Calculated properties

## NaBC₂O₆ in P-4m2
DFT-HSE06 results
atomic volume: 11.3 Å3/atom

## Ta2RuB2 in P4/mnc
DFT-PBE results
atomic volume: 11.9 Å3/atom

## CsCrS₂ in Immm
r²SCAN+rVV10 results
atomic volume: 29.1 Å3/atom

## HfGa2-type TiAl₂, no spin
DFT-r2SCAN results
atomic volume: 15.7 Å3/atom
measured: TiAl2 (Cmmm): volume = 16.09 Å³/atom (diffraction)

## La4O5Se in P-3m1
DFT-PBE results
atomic volume: 18.7 Å3/atom

## CaZn2P2 in P-3m1
DFT-HSE06 results
atomic volume: 19.3 Å3/atom
measured: volume = 19.31 Å³/atom (diffraction)

## ZrTa₅B₆C₄ in R-3m
DFT-r2SCAN results
atomic volume: 9.7 Å3/atom

## InNbO₄ in P2/c
r²SCANh results
atomic volume: 12.0 Å3/atom
measured: volume = 11.96 Å³/atom (diffraction)

## ordered Sr₀.₂₅Ca₀.₇₅S in Cmmm
HSEsol results
atomic volume: 23.5 Å3/atom

## La₄RhCl₅ in Immm
r²SCAN+rVV10 results
atomic volume: 27.8 Å3/atom

## Bi25O24Cl27 in Pm, no spin
r²SCAN+rVV10 results
atomic volume: 21.6 Å3/atom

## La₇Pt₄As₆ in R-3m
DFT-r2SCAN results
atomic volume: 26.0 Å3/atom

## KAuSe₂ in P4/mbm
DFT-r2SCAN results
atomic volume: 27.9 Å3/atom
measured: volume = 27.16 Å³/atom (diffraction)

## Cs₄PtGe₄ in I-4
DFT-PBE results
atomic volume: 43.9 Å3/atom

## CaFe₂O₄ in C2/c
r²SCAN+U results
atomic volume: 12.2 Å3/atom

## KOsI₆ in R-3
r²SCAN+rVV10 results
atomic volume: 36.7 Å3/atom

## Li₄CoPtO₆ in C2
r²SCAN+U results
atomic volume: 8.6 Å3/atom

## Ag4O3 in C2/m
DFT-r2SCAN results
atomic volume: 16.1 Å3/atom

## Li₅Cr₈Mo₃O₁₉ in P1
PBE0 results
atomic volume: 9.7 Å3/atom

## PbHfF₆ in Cmme
r²SCAN+rVV10 results
atomic volume: 13.7 Å3/atom

## CsScCl₄ in P-62m
r²SCAN+rVV10 results
atomic volume: 31.2 Å3/atom

## KPF₆ in Fm-3m
DFT-PBE results
atomic volume: 20.2 Å3/atom
measured: KPF6 (Pa-3): volume = 14.32 Å³/atom (diffraction)

## AgIn₅Se₈ in P-42m
DFT-r2SCAN results
atomic volume: 29.1 Å3/atom
measured: volume = 27.86 Å³/atom (diffraction)

## CeZr₂Si₂H in P4/mmm
DFT-PBE results
atomic volume: 18.1 Å3/atom